{"compound": "Hg2Zn3S2Te3", "space_group": "R3m", "method": "GGA-PBEsol", "arithmetic mean of the Voigt and Reuss shear moduli [GPa]": 19.19, "polycrystalline Young's modulus (Hill) [GPa]": 51.28, "stiffness matrix element C11 [GPa]": 79.68, "stiffness matrix element C12 [GPa]": 38.14, "stiffness matrix element C13 [GPa]": 34.69, "stiffness matrix element C33 [GPa]": 96.38}
{"compound": "NiAs-type IrSn", "method": "r²SCAN", "lattice parameter a [Å]": 3.992, "lattice parameter c [Å]": 5.629, "ρ_calc [g cm⁻³]": 13.29, "average nearest-neighbor distance ⟨dNN⟩ [Å]": 2.700, "shortest Sn–neighbor distance in the first coordination shell [Å]": 2.700, "longest Sn–X distance (X = first-shell neighbor) [Å]": 2.700, "observed": "a = 3.988, c = 5.567 Å (NiAs type)"}
{"compound": "Rh3Ag2Sb", "space_group": "P-3m1", "method": "r²SCAN", "ρ_calc [g cm⁻³]": 11.32, "average nearest-neighbor distance ⟨dNN⟩ [Å]": 2.694, "lattice parameter a [Å]": 4.469, "lattice parameter c [Å]": 5.478, "average distance from the Ag site to its 14 nearest neighbors [Å]": 2.916}
{"compound": "Y3Pd2Al", "space_group": "P4/mmm", "method": "SG4", "mean atomic volume [Å³/atom]": 21.6}
{"compound": "BSF", "space_group": "P3m1", "method": "PET-MAD-S 1.6+D3(BJ) (machine-learned potential)", "mean atomic volume [Å³/atom]": 13.7}
{"compound": "Zr3Pt2NiGa3", "space_group": "P-62m", "method": "HSEsol+SOC", "calculated electronic band gap [eV]": 0.00}
{"compound": "YGaCO", "space_group": "R-3m", "method": "HSE12", "remark": "without LO-TO splitting", "highest Γ-point phonon frequency [cm^-1]": 681}
{"compound": "LuCuS2", "space_group": "P-42_1m", "method": "HSE06", "mean atomic volume [Å³/atom]": 19.7, "observed": "LuCuS2 (Pnma): volume 20.06 Å³/atom (diffraction)"}
{"compound": "Au2InSn2Sb", "space_group": "P-4m2", "method": "GGA-PBEsol", "electronic density of states near the Fermi level (within about 0.4 eV) [states/eV per atom]": 0.424}
{"compound": "Ta3GaC", "space_group": "Cmcm", "method": "PET-OMAD-S (machine-learned potential)", "lowest q = 0 optical phonon frequency ν_opt (minus sign if imaginary) [cm^-1]": 83.71}
{"compound": "W3TeSe8", "space_group": "R-3m", "method": "r2SCAN+rVV10", "mean atomic volume [Å³/atom]": 23.1}
{"compound": "Co3Si", "space_group": "P6_3/mmc", "system": "-1.2% axial strain in the [0001] direction", "method": "GFN1-xTB (tight binding)", "remark": "without LO-TO splitting", "highest Γ-point phonon frequency [cm^-1]": 421}
{"compound": "Al4Sb3As", "space_group": "P2_1", "method": "r²SCAN", "maximum phonon frequency at Γ (simulation cell) [cm^-1]": 333.5, "energy of mixing ΔE_mix (reference states: AlAs and AlSb, both in space group Pa-3) [meV atom⁻¹]": 20.06}
{"compound": "AuAgBr6", "space_group": "R-3", "method": "HISS", "conduction-band effective mass [m_e]": 0.78}
{"compound": "ScTiAuGa", "space_group": "P4mm", "method": "HSE06", "mean atomic volume [Å³/atom]": 17.5}
{"compound": "TiSiC2", "space_group": "P3m1", "method": "GLLB-SC", "calculated electronic band gap [eV]": 2.10}